Calculated properties

V₅B₂Si in I4/mcm, #140
functional: WC
electronic density of states near the Fermi level (within about 0.4 eV): 0.487 states/eV per atom

CsLaSeTe in Pmm2, #25
functional: PBE
V/N: 54 Å^3/atom

AgAu₃O₂ in R3̄m, #166
functional: r²SCAN+rVV10
K0: 86 GPa

CaFeCO₂ in P4/mmm, #123
functional: PBE
V/N: 11 Å^3/atom

NbVO₅ in Pnma, #62, biaxially strained by +1.2% in the (001) plane
functional: MACE-MPA-0+D3(BJ) (machine-learned potential)
V/N: 17 Å^3/atom

ordered Ba₀.₅Sr₀.₅ZrO₃ in Fm3̄m, #225
functional: r2SCAN
calculated smallest direct gap: 3.834 eV

delafossite PdCoO₂ in R3̄m, #166, ε_[11̄00] = -1.5%, uniaxial
functional: PBEsol
V/N: 10 Å^3/atom

ordered W₀.₂₅Mo₀.₇₅S₂ in Imm2, #44, biaxially strained by +1% in the (010) plane
functional: r²SCAN+rVV10
remark: doubtful
effective mass of electrons: 0.60 m₀

CoCuAl₆ in P6̄m2, #187
functional: RPBE
electronic density of states near the Fermi level (within about 0.2 eV): 0.426 states/eV per atom

Tl₂TeCl₆ in Fm3̄m, #225, at 1 gigapascals
functional: PBE
calculated band gap: 2.3 eV

BaSrHgBi2 in P3m1
functional: PET-OMAD-S (machine-learned potential)
K0: 31 GPa

bismuth sodium titanate in R3, #146
functional: HSEsol
calculated band gap: 3.9 eV
experiment: Bi0.5Na0.5TiO3 (rhombohedral perovskite, R3c): band gap = 3.07 eV (powder, UV-vis absorption)